Compound & Space group & Case & lab value & Method & Remark & Result \\
\hline
Ag1 Ca8 Zn3 & P422 & - & - & PBEsol & doubtful: the k-mesh, or the interpolation on it, may be too coarse & highest zone-centre vibration of the computed cell 177.2 cm⁻¹ \\
ordered Ga0.25In0.75As & P-3m1 & - & - & CHGNet 0.3.0 (machine-learned potential) & - & lowest optical phonon at the zone centre (negative if imaginary) -66.18 cm⁻¹ \\
Ni2 V1 Zn1 & P4/mmm & in the unit cell of VRu2Zn & - & PBEsol & - & Drude plasma energy (along c) 4.411 eV; resistivity times mean free path, ρλ (mean over directions) 8.258 10⁻¹⁶ Ω m²; resistivity times mean free path, ρλ (in the basal plane) 8.009 10⁻¹⁶ Ω m²; resistivity times mean free path, ρλ (along c) 8.806 10⁻¹⁶ Ω m² \\
ordered InP0.8Sb0.2 & Imm2 & biaxially strained by -1.2% in the (100) plane & - & HSE06 & - & calculated band gap 0.81 eV \\
Br2 Cl1 F4 I1 Rb4 & Amm2 & - & - & DD-PBE0 & - & calculated band gap 5.28 eV \\
K2 Pb2 S3 & C2/m & - & - & r2SCAN & - & energy of formation -0.94 eV/atom \\
ordered Ti0.5Zr0.5S1.5Se0.5 & Cm & - & - & HSE06+D3(BJ) & - & volume 20.3 Å³/atom \\
chalcopyrite zinc germanium phosphide & - & - & highest zone-centre phonon 399 cm⁻¹ (optical phonon spectroscopy) & vdW-DF2 & without LO-TO splitting & top optical phonon 340 cm-1 \\